Simulation summary

## AuAgO2 [No. 53]
DFT-r2SCAN results
volume: 14.7 Å³/atom

## YPdZnGa2 [No. 119]
BLYP results
remark: doubtful: it includes the strain energy of another functional's geometry
energy of formation: -0.55 eV/atom

## ordered Hf1.5Ti0.5CN [No. 187]
DFT-PBEsol results
remark: without LO-TO splitting
top optical phonon: 723 cm-1

## Ta3Rh [No. 223]
DFT-PBEsol results
bulk modulus: 243 GPa

## Sr2Sb2O2S3 [No. 12], -1.2% biaxial strain parallel to (001)
BEEF-vdW results
energy relative to the unstrained cell: 2.297 meV/atom
mean in-plane stress, positive in tension: -1.284 GPa

## Li4OBrI [No. 107]
DFT-HSE06 results
energy of formation: -1.68 eV/atom

## zincblende magnesium telluride
DFT-PBEsol results
bulk modulus: 36 GPa

## SrMgPdSnGe [No. 20]
HISS results
computed band gap: 0.00 eV

## YZrB4 [P6/mmm], 2 + 2 superlattice
HSE12s results
computed band gap: 0.00 eV

## IrAg7 [Fm-3m]
DFT-HSE06 results
volume: 17.0 Å³/atom

## Be2ZnHgS4 [P-42m], -1% biaxial strain in the (001) plane
DFT-PBEsol results
volume: 17.7 Å³/atom

## CsRbGeBr4 [No. 107], +2% (110) biaxial strain, out-of-plane dimension fixed
r²SCAN+D3(BJ)-ATM results
lowest optical phonon at the zone centre (negative if imaginary): -73.79 cm⁻¹
mean electronic relative permittivity: 4.471
long-wavelength refractive index (mean over directions): 2.115

## MoRu [Pmma]
DFT-PBEsol results
density of states within about 0.2 eV of the Fermi level: 1.208 states/eV per atom
mean Fermi velocity: 3.779 10⁵ m/s
Drude plasma energy (mean over directions): 6.925 eV
resistivity times mean free path, ρλ (mean over directions): 5.219 10⁻¹⁶ Ω m²

## MgRh2In [Fm-3m]
DFT-r2SCAN results
volume: 15.6 Å³/atom

## PbZrP2O8 [No. 164]
DFT-PBEsol results
remark: without LO-TO splitting
top optical phonon: 1156 cm-1

## Zn3S2Se [No. 119], -1.5% biaxial strain parallel to (100)
PET-OMat-S (machine-learned potential) results
volume: 20.9 Å³/atom

## ordered Ga0.5Al0.5N [No. 115], +1.6% biaxial strain parallel to (001)
DFT-PBEsol results
volume: 11.1 Å³/atom

## Y2AgGa [No. 38]
DFT-r2SCAN results
volume: 24.2 Å³/atom

## Ga4BSb5 [I-4]
DFT-r2SCAN results
lowest optical phonon at the zone centre (negative if imaginary): 75.52 cm⁻¹
mean lattice thermal conductivity at 300 K: 23.45 W/(m K)
lattice thermal conductivity across the c axis at 300 K: 22.88 W/(m K)
lattice thermal conductivity along the c axis at 300 K: 24.57 W/(m K)
mean lattice thermal conductivity at 300 K with a single isotope of each element: 23.82 W/(m K)

## MnCo [No. 51], +0.5% biaxial strain parallel to (001)
DFT-PBEsol results
lowest optical phonon at the zone centre (negative if imaginary): 158.1 cm⁻¹

## boron nitride [No. 187], under uniaxial strain of +1.5% in the [0001] direction
rVV10 results
computed smallest direct gap: 4.450 eV
lab value: BN (hexagonal (layered), P63/mmc): smallest direct gap 6.42 eV (film, 300 K, photocurrent excitation spectroscopy)

## NbIrP [P-62m], on the lattice of ZrIrP
DFT-PBEsol results
mean distance to the nearest neighbour: 2.433 Å
mean distance from the Nb site to its 15 nearest neighbours: 2.978 Å

## Al2PSb [P3m1], at 4 GPa
DFT-r2SCAN results
change in volume: -5.116 %

## CuCdAlTe3 [No. 8]
DFT-HSE06 results
volume: 30.0 Å³/atom